Calculated properties

NaCl-type barium selenide was studied in PBEsol, where its conduction-band effective mass equals 0.39 m_e.
LiF [Fm-3m] (-0.5% biaxial strain in the (111) plane) was studied in PBE, where its conduction-band effective mass equals 0.84 m_e.
GaScYN₃ [P3m1] (-2.25% biaxial strain in the (0001) plane) was studied in PBEsol, where its conduction-band effective mass equals 0.33 m_e.
AlGaInP₃ [P3m1] was studied in RPBE, where its conduction-band effective mass equals 0.14 m_e.
AlB₂N₃ [I-4m2] (+1% biaxial strain in the (100) plane, other dimensions held) was studied in LDA, where its conduction-band effective mass equals 0.43 m_e.
zinc-blende CdTe [F-43m] (-2.4% biaxial strain in the (001) plane) was studied in PBE+D3(BJ)+SOC, where its conduction-band effective mass equals 0.05 m_e. Experiment gives unstrained CdTe (F-43m) an electron mass of 0.096 m_e.
Within PBE, rock-salt PbSe [Fm-3m] (+2.25% biaxial strain in the (001) plane) is found to have a conduction-band effective mass of 0.13 m_e. Experimentally, unstrained PbSe (Fm-3m) has an electron mass of 0.07 m_e (300 K).
ZnMgO₂ [P-4m2] (-1.6% biaxial strain in the (100) plane) was studied in PW91, where its conduction-band effective mass equals 0.26 m_e.
wurtzite zinc oxide [P6₃mc] (+0.75% biaxial strain in the (0001) plane) was studied in PW91, where its conduction-band effective mass equals 0.15 m_e. Experiment gives unstrained ZnO (P63mc) an electron mass of 0.23 m_e (single crystal, bare mass, nearly isotropic, cyclotron resonance).
rutile magnesium fluoride [P4₂/mnm] (+2% uniaxial strain along [001]) was studied in LAK, where its conduction-band effective mass equals 0.52 m_e.
SnOS [P2₁3] was studied in PBEsol (remark: doubtful: the gap is so narrow that the bands may be inverted), where its conduction-band effective mass equals 0.07 m_e.
Within PBEsol, rocksalt barium telluride (+2% biaxial strain in the (110) plane) (remark: doubtful) is found to have a conduction-band effective mass of 0.35 m_e.
α-lithium oxide (-1% biaxial strain in the (001) plane) was studied in LDA, where its conduction-band effective mass equals 0.49 m_e.
Within PBE+D3(BJ), Zn₂MgO₃ [I-4m2] (+4.5% uniaxial strain along [001], other dimensions held) is found to have a conduction-band effective mass of 0.22 m_e.
CdSb₂O₆ [P-31m] was studied in PBEsol, where its conduction-band effective mass equals 0.23 m_e.
Al₂InAs₂Sb [I-4m2] was studied in r2SCAN, where its conduction-band effective mass equals 0.11 m_e.